Calculated properties

At the r2SCAN+rVV10 level, orthorhombic Y2S3 [Fddd] shows a volume of 25.7 Å³/atom. Experiment gives Y2S3 (P21/m) a volume of 23.57 Å³/atom (293 K, diffraction).

At the r2SCAN+U level, Ti3F11 [C2] shows a volume of 18.2 Å³/atom.

At the r2SCAN+U level, CrSiO3(OH) [Pm] shows a volume of 7.8 Å³/atom.

At the hybrid DFT (HSE06) level, hexagonal CdPtO3 [P6_322] shows a volume of 13.4 Å³/atom.

At the r2SCAN+U level, tetragonal NiFeReO6 [P-42_1m] shows a volume of 10.5 Å³/atom.

At the DFT (PBE) level, LaNi2Pt3 [P6/mmm] shows a volume of 17.2 Å³/atom.

At the r2SCAN+rVV10 level, trigonal TeSe2 [P-3m1] shows a volume of 27.5 Å³/atom.

According to DFT (r2SCAN), Ni2CoSe3 [P63/mcm] has a volume of 16.0 Å³/atom.

According to r2SCAN+rVV10, GaAsO3 [P-1] has a volume of 15.1 Å³/atom.

According to DFT (r2SCAN), tetragonal LiTaN2 [I4_1/amd] has a volume of 10.0 Å³/atom.

At the HSEsol level, hexagonal SrCa2P2 [P6_3/mmc] shows a volume of 28.4 Å³/atom.

At the r2SCANh level, monoclinic SrBe4O5 [C2] shows a volume of 9.5 Å³/atom.

According to DFT (r2SCAN), orthorhombic ScNi4Si [Cmmm] has a volume of 12.5 Å³/atom.

According to r2SCAN+U, trigonal Mg3W2Cl12 [P-31m] has a volume of 24.6 Å³/atom.

At the DFT (r2SCAN) level, orthorhombic YCoGa2 [Cmcm] shows a volume of 17.2 Å³/atom.

At the DFT (r2SCAN) level, tetragonal BaSnF4 [P4/mmm] shows a volume of 18.1 Å³/atom.

At the DFT (r2SCAN) level, monoclinic Na5InO4 [Cc] shows a volume of 15.0 Å³/atom.

According to DFT (r2SCAN), trigonal TlSbO3 [P-31c] has a volume of 18.3 Å³/atom. In the lab, TlSbO3 (P6322) shows a volume of 17.40 Å³/atom (diffraction).

At the DFT (r2SCAN) level, rhombohedral SrRhF6 [R-3m] shows a volume of 13.1 Å³/atom.

At the DFT (r2SCAN) level, hexagonal TlNiF3 [P6_3/mmc] shows a volume of 14.1 Å³/atom.

According to hybrid DFT (HSE06), hexagonal KBaYF6 [P-6] has a volume of 15.2 Å³/atom.

At the r2SCAN+rVV10 level, monoclinic Ba2CuPdO4 [C2/m] shows a volume of 16.5 Å³/atom.

At the DFT (r2SCAN) level, hexagonal BaCa2 [P6_3/mmc] shows a volume of 53.2 Å³/atom.

At the DFT (r2SCAN) level, KNiPt4Si3 [Cmcm] shows a volume of 16.8 Å³/atom.